Simulation summary

crystal, space group, system, functional, result, measured
Ge2SiN4, "I-42d, #122", -, HSE06@PBE, "calculated direct gap E_g,dir 4.193 eV", -
L12 Fe3Pt, -, -, RPBE, net spin moment 2.15 μB/atom, saturation moment per atom 2.15 μB
BiPd, "Cmc21, #36", -, WC, "near-Fermi-level density of states (DOS, window half-width ≈ 0.4 eV) 0.472 states/eV per atom", -
SnGe4Si, P3m1, "-2.25% biaxial strain in the (11-20) plane, other dimensions held", DFT (PBE), mean nearest-neighbour distance 2.452 Å; shortest center-to-vertex distance in the Ge coordination polyhedron 2.376 Å; first-shell Ge bond distance (max.) 2.626 Å, -
In2AuAlSb4, "P-4m2, #115", -, MACE-MPA-0 (machine-learned potential), G_VRH 13.71 GPa; Young's modulus (Voigt–Reuss–Hill average) 37.31 GPa; C11 71.59 GPa; C12 24.54 GPa; C13 39.36 GPa; C33 53.28 GPa, -
IrPtNi6Si8, "Pm, #6", (001)-plane biaxial strain: +1.2%, PET-OMat-S (machine-learned potential), strain energy per atom 2.841 meV/atom; ⟨σ_∥⟩ (tension positive) 2.910 GPa, -
PtCdPb, P-42m, -, DFT (PBE), E_form -0.21 eV per atom, -
Ga4TeSe3, P3m1, +1.2% uniaxial strain along [11-20], SevenNet-l3i5+D3(BJ) (machine-learned potential), lowest optical phonon frequency at Γ (imaginary shown as negative) 14.81 1/cm, -